DFT results

At the r²SCAN level, ordered Mg0.5Zn0.5Se [R3m] shows an average volume per atom of 24.5 Å3/atom. At the LDA level, MgZn6O7 [C2/m] shows an average volume per atom of 9.2 Å3/atom. At the GGA-PBEsol level, PbSn4S2Te3 [I4mm] shows an average volume per atom of 29.0 Å3/atom. According to SevenNet-0 (machine-learned potential), Cu2HgO4 [I4_1/amd] has an average volume per atom of 12.7 Å3/atom. At the MACE-MPA-0 (machine-learned potential) level, RhCuAl4 [I422] shows an average volume per atom of 15.2 Å3/atom. At the GGA-PBE level, CoAuSe4 [P2_1/c] shows an average volume per atom of 19.7 Å3/atom. According to EAM (force field), CoCu3Al5 [P2/m] (at 6 GPa) has an average volume per atom of 15.8 Å3/atom. At the PBE+D3(BJ) level, ordered Zr0.5Ti0.5SnS4 [P2/m] shows an average volume per atom of 21.4 Å3/atom. At the r2SCAN+D3(BJ) level, HfZr3Se8 [P-4m2] shows an average volume per atom of 23.7 Å3/atom. At the MACE-MPA-0 (machine-learned potential) level, Ca2ZnMoO6 [I4/m] shows an average volume per atom of 12.2 Å3/atom. At the r²SCAN level, In6Sb5Bi [P-4m2] shows an average volume per atom of 35.8 Å3/atom. According to GGA-PBEsol, Cd4S3Se [Pm] has an average volume per atom of 25.4 Å3/atom. According to MACE-MPA-0 (machine-learned potential), cubic LaFeO3 [Pm-3m] (at 5 GPa) has an average volume per atom of 12.0 Å3/atom. Experiment gives LaFeO3 (Pnma) at ambient pressure a volume of 12.11 Å³/atom (diffraction). At the GGA-PBEsol level, dizirconium silicide [I4/mcm] shows an average volume per atom of 18.9 Å3/atom. As measured, Zr2Si (I4/mcm) has a volume of 19.29 Å³/atom (diffraction). At the PET-OMAD-S (machine-learned potential) level, ordered Hf0.5Zr0.5O2 [Pmmn] (ε_[010] = +3%, uniaxial) shows an average volume per atom of 11.1 Å3/atom. At the GGA-PBEsol level, germanium [Ia-3] (-1.5% biaxial strain parallel to (110)) shows an average volume per atom of 20.6 Å3/atom. In the lab, unstrained Ge (Fd-3m) shows a volume of 22.63 Å³/atom (298 K, diffraction). At the GGA-PBE level, WZ gallium arsenide shows an average volume per atom of 24.0 Å3/atom. Experiment gives GaAs (F-43m) a volume of 22.59 Å³/atom (diffraction). According to GFN1-xTB (tight binding), α-tin [Fd-3m] (ε_[001] = -0.8%, uniaxial) has an average volume per atom of 34.4 Å3/atom. Experimentally, unstrained Sn (Fd-3m) has a volume of 34.19 Å³/atom (diffraction). According to rev-vdW-DF2, InB7N8 [Cmm2] (at 8 GPa) has an average volume per atom of 8.6 Å3/atom. At the MACE-MPA-0 (machine-learned potential) level, α-PbO2-type GeO2 [Pbcn] shows an average volume per atom of 9.6 Å3/atom. In the lab, GeO2 (P42/mnm) shows a volume of 9.26 Å³/atom (diffraction). According to GGA-PBE, nitinol [P4/nmm] (at 7.5 GPa) has an average volume per atom of 13.1 Å3/atom. Experiment gives TiNi (P21/m) at ambient pressure a volume of 13.69 Å³/atom (diffraction). At the PET-OMAD-S (machine-learned potential) level, InBPAs [P3m1] shows an average volume per atom of 17.9 Å3/atom. At the r²SCAN level, GaIn2B3Sb6 [P3m1] shows an average volume per atom of 25.0 Å3/atom. At the GFN1-xTB (tight binding) level, TaSi3C4 [P3m1] shows an average volume per atom of 11.9 Å3/atom.